- ScInN2 (space group R-3m): PBEsol average volume per atom 12 Å3/atom
- ZrC₂ (space group P6/mmm, hexagonal): LDA average volume per atom 9 Å3/atom
- HfCu₂In (space group Fm3̄m, cubic): PBEsol average volume per atom 16 Å3/atom
- Ti₂CN (space group R3̄m, rhombohedral): MACE-MPA-0 (machine-learned potential) average volume per atom 10 Å3/atom
- rock-salt RbF (space group Fm-3m): PBEsol average volume per atom 22 Å3/atom [measured: volume 22.43 Å³/atom (diffraction)]
- SiO2 (space group Cc), at 9 GPa: r2SCAN average volume per atom 12 Å3/atom [measured: SiO2 (Cc) at ambient pressure: volume 14.74 Å³/atom (diffraction)]
- AuGa2 (space group Fm-3m): PBEsol average volume per atom 19 Å3/atom [measured: volume 18.57 Å³/atom (diffraction)]
- B₂PSb (space group R3m, rhombohedral): rev-vdW-DF2 average volume per atom 15 Å3/atom
- CuZnN (space group F4̄3m, cubic): WC average volume per atom 11 Å3/atom
- BaHgO₂ (space group R3̄m, rhombohedral): SevenNet-l3i5 (machine-learned potential) average volume per atom 25 Å3/atom [measured: BaHgO2 (P6322): volume 20.59 Å³/atom (diffraction)]
- ScInGaN₃ (space group P3m1, trigonal): SevenNet-0 (machine-learned potential) average volume per atom 12 Å3/atom
- hcp Cd (space group P6₃/mmc, hexagonal), (101̄0)-plane biaxial strain: +1.5%: r2SCAN average volume per atom 22 Å3/atom [measured: unstrained Cd (P63/mmc): volume 21.59 Å³/atom (diffraction)]